Calculated properties

DFT-PBEsol run on Al6GaN7 in R3m, under biaxial strain of +3% in the (0001) plane finished: calculated smallest valence-to-conduction band gap at the same k-point = 2.983 eV
r2SCAN+D3(BJ)-ATM run on Cs2SeBr6 in Fm-3m finished: V/N = 35 Å3/atom
SevenNet-0 (machine-learned potential) run on PbSrHf2O6 in Fm-3m (remark: without LO-TO splitting) finished: highest-frequency Γ mode without LO–TO splitting = 824 cm-1
DFT-PBE run on beta-YPS, ε_[010] = +1%, uniaxial finished: V/N = 13 Å3/atom [measured: unstrained Y2Si2O7 (C2/m): volume = 12.91 Å³/atom (100 K, diffraction)]
PET-OMat-S (machine-learned potential) run on Fe4N (tetrairon mononitride) in Pm-3m finished: V/N = 11 Å3/atom [measured: Fe4N (P-43m): volume = 10.89 Å³/atom (diffraction)]
DFT (LDA) run on MoSeTe in P63mc, under an applied pressure of 8 GPa finished: electron band mass = 0.41 m_0
DFT-r2SCAN run on Zr3La2Na2O10 in I4/mmm (remark: doubtful) finished: harmonic mean of the directional hole effective masses = 1.504 m_0
Buckingham (force field) run on TiO2 (titanium(IV) oxide) in P3221, under biaxial strain of +0.8% in the (0001) plane finished: V/N = 21 Å3/atom [measured: unstrained TiO2 (P42/mnm): volume = 10.41 Å³/atom (diffraction)]
DFT (LDA) run on AlGa5As6 in R3 finished: calculated Eg = 0.2 eV
SCAN run on bcc lanthanum metal finished: density of states N(E) averaged over approximately EF ± 0.2 eV = 2.709 states/eV per atom, Fermi-surface average of vF = 2.974 10⁵ m/s
PET-MAD-S 1.6 (machine-learned potential) run on InN (indium mononitride) in F-43m, under biaxial strain of -0.8% in the (001) plane finished: lowest ω_opt(Γ) (< 0 if imaginary) = 458.8 cm-1
HSE06@PBE run on ordered In0.75Ga0.25Se0.75S0.25, two-dimensional (2D) nanosheet, in-plane εxx = εyy = +1.2% finished: calculated Eg = 2.4 eV
SCAN run on ordered In0.25Al0.75N in Pm finished: harmonic mean of the directional hole effective masses = 0.754 m_0
WC run on CaPbHfTiO6 in Pm, at 6 GPa (remark: doubtful: the cells may differ in a second way, such as a distortion that only some of them made, so their differences needn't come from the stated change) finished: harmonic mean of the directional hole effective masses = 1.482 m_0
DFT-PBE run on Sn2Au in Fm-3m finished: density of states N(E) averaged over approximately EF ± 0.2 eV = 0.539 states/eV per atom
DFT-PBE run on ordered In0.5Al0.5P in P-4m2 finished: unit-cell edge length a = 4.043 Å, unit-cell edge length c = 5.733 Å, ρ = 3.610 g/cm^3, mean nearest-neighbour (NN) spacing = 2.442 Å
DFT-PBEsol run on TaAgS3 in R3c finished: elastic constant C13 = 65.27 GPa, elastic constant C33 = 107.5 GPa, elastic constant C44 = 13.27 GPa, ν_VRH = 0.409, vL (polycrystal) = 4.099 km/s, shear sound speed (polycrystalline) = 1.612 km/s
DFT-PBE run on Cr2MoNbN2 in P4mm finished: formation energy per atom = -0.5 eV per atom
PET-OMAD-S (machine-learned potential) run on Ag4CsSe3 in P4/mmm finished: formation energy per atom = -0.3 eV per atom
DFT-r2SCAN run on β-CrPO4 in Cmcm (remark: not the ground state) finished: unit-cell edge length a = 5.169 Å, unit cell dimension b = 7.776 Å, unit-cell edge length c = 6.146 Å, ρ = 3.951 g/cm^3, mean nearest-neighbour (NN) spacing = 1.599 Å [measured: a = 5.165, b = 7.75, c = 6.131 Å (on the paper's own axes)]
DFT-r2SCAN run on Co2Hf in Fd-3m, under an applied pressure of 9 GPa finished: lowest ω_opt(Γ) (< 0 if imaginary) = 122.8 cm-1
MACE-MPA-0 (machine-learned potential) run on ilmenite-type cadmium metatitanate, under biaxial strain of +2% in the (0001) plane finished: strain energy = 9.148 meV/atom, mean in-plane stress σ∥ (positive = tensile) = 5.894 GPa
DFT-PBEsol run on VS2 (vanadium(IV) sulfide), two-dimensional (2D) nanosheet finished: work function = 5.5 eV
PBE+D3(BJ) run on In2SbBi in P4mm, under an applied pressure of 3 GPa finished: calculated Eg = 0.0 eV